DFT results

At the PBEsol0 level, carbon diselenide (P4₂/mnm, no. 136) shows a computed smallest valence-to-conduction band gap at the same k-point of 3.938 eV.
According to DFT-HSE06, Ta₃Bi₄LiO₁₄ (C2/c, no. 15) has a computed smallest valence-to-conduction band gap at the same k-point of 4.506 eV. Experimentally, Ta3Bi4LiO14 (C2/c) has a band gap of 3.5 eV (UV-visible spectra).
According to DFT-PBEsol, Bi6O8Te (R-3) has a computed smallest valence-to-conduction band gap at the same k-point of 1.698 eV.
At the GW (G₀W₀@r2SCAN) level, PbSnGe₄Si₁₀ (Amm2, no. 38) ((010) in-plane biaxial strain of -0.75%) shows a computed smallest valence-to-conduction band gap at the same k-point of 0.926 eV.
At the DFT-HSE06 level, TlBiF₆ (Fm3̄m, no. 225) (+2.4% [001] uniaxial strain) shows a computed smallest valence-to-conduction band gap at the same k-point of 4.296 eV, a directional harmonic mean hole mass ⟨1/mh*⟩⁻¹ of 0.691 m0, an E(ε) − E(0) of 5.937 meV atom⁻¹ and a uniaxial stress (tension positive) of 3.863 GPa.
According to DFT-HSE06, ordered Sn₀.₅Ge₀.₅Se₂ (C2/m, no. 12) has a computed smallest valence-to-conduction band gap at the same k-point of 0.711 eV and a median photon energy hν for optical transitions of 4.936 eV.
At the MN15 level, Ag₂GeS₃ (Cc, no. 9) ((001) biaxial strain, ε∥ = +3%, ε⊥ = 0) shows a computed smallest valence-to-conduction band gap at the same k-point of 2.981 eV. Measurements on unstrained Ag2GeS3 (Cmc21) find a smallest direct gap of 2.13 eV (powder, UV-vis diffuse reflectance).
At the HSE06@PBE level, ordered GaSe₀.₇₅S₀.₂₅ (Cm, no. 8) (+0.75% [010]/[100] shear strain) shows a computed smallest valence-to-conduction band gap at the same k-point of 1.893 eV.
According to r2SCAN+D3(BJ), carbon dioxide (Cmce, no. 64) (at 0.5 gigapascals) has a computed smallest valence-to-conduction band gap at the same k-point of 7.916 eV.
According to DD-r2SCANH, ordered Hf₀.₅Ti₀.₅NiSi (R3m, no. 160) ((0001) in-plane biaxial strain of -1%) has a computed smallest valence-to-conduction band gap at the same k-point of 1.439 eV.
At the DFT-HSE06 level, Tl₅HF₄ (C2/m, no. 12) (in the Cs₅HF₄ lattice) shows a computed smallest valence-to-conduction band gap at the same k-point of 2.755 eV.
According to DD-RSH-CAM, ordered In₀.₄Ga₀.₆P (Imm2, no. 44) has a computed smallest valence-to-conduction band gap at the same k-point of 1.944 eV. Measurements on In0.4Ga0.6P (alloy, F-43m) find an optical gap of 1.85 eV (continuous film 3-3.5 nm thick on GaP(111), made by In ion implantation and annealing, optical absorption edge extrapolation).
According to MVS, CdCu₂SiS₃Te (Cm, no. 8) has a computed smallest valence-to-conduction band gap at the same k-point of 1.546 eV.
At the DFT-PBEsol level, Zn₂PbMg₃S₆ (P1, no. 1) shows a computed smallest valence-to-conduction band gap at the same k-point of 2.246 eV.
According to GW (G₀W₀@r2SCAN), BiInRb₂I₆ (Fm3̄m, no. 225) has a computed smallest valence-to-conduction band gap at the same k-point of 1.121 eV and a median photon energy hν for optical transitions of 3.023 eV.
According to DFT-HSE06, ordered In₀.₄Ga₀.₂Al₀.₄P (I4̄m2, no. 119) has a computed smallest valence-to-conduction band gap at the same k-point of 2.213 eV and a directional harmonic mean hole mass ⟨1/mh*⟩⁻¹ of 0.276 m0.